First-principles data

* LiO [P-62m]: HSE06@PBE calculated band-gap energy 4.33 eV [lab value: LiO (P63/mmc): optical gap = 3.0 eV (powder, 295 K, UV/Vis diffuse reflectance)]
* ordered InGa₀.₅Al₀.₅O₃ [P6̄m2, No. 187]: r2SCAN+D3(BJ) calculated band-gap energy 2.18 eV
* cubic PbTiO3 [Pm-3m], started as Pm-3m: DFT (PBE) calculated band-gap energy 1.62 eV
* Sc₂InN₃ [I4/mmm, No. 139], uniaxial strain ε = -2.25% along [001]: HSE06 hybrid DFT calculated band-gap energy 1.66 eV
* ordered Hf₀.₅Zr₀.₂₅Ti₀.₂₅S₂ [P2/m, No. 10], -3% biaxial strain parallel to (001): DFT-LDA calculated band-gap energy 0.00 eV
* tetragonal GeS₂ [I4̄2d, No. 122]: GW (G₀W₀@PBE) calculated band-gap energy 3.49 eV [lab value: GeS2 (amorphous): optical gap = 3.07 eV]
* ordered Sn₀.₅Ge₀.₅S₂, freestanding sheet, in the unit cell of SnGeSe₄: HSE06 hybrid DFT calculated band-gap energy 1.80 eV
* CsCl-type CsI [Pm3̄m, No. 221], under 8 GPa pressure: PBE0@PBE calculated band-gap energy 5.22 eV [lab value: CsI (CsCl type, Pm-3m) at ambient pressure: band gap = 6.1 eV (mostly low-temperature values)]
* ordered HgTe₀.₅S₀.₅ [Fmmm, No. 69], under 4 GPa pressure: DFT (PBEsol) calculated band-gap energy 0.00 eV
* InScN2 [P3m1], at 3 GPa: GW (G₀W₀@PBE) calculated band-gap energy 2.22 eV
* ordered Ga₀.₅Al₀.₅P₀.₅As₀.₅ [Pmm2, No. 25], uniaxial strain ε = -1.6% along [010]: PBE0@PBE calculated band-gap energy 2.38 eV
* ordered LiTa₀.₅Nb₀.₅O₃ [R3, No. 146], (0001) biaxial strain, ε∥ = +3%, ε⊥ = 0: DFT (PBEsol) calculated band-gap energy 3.82 eV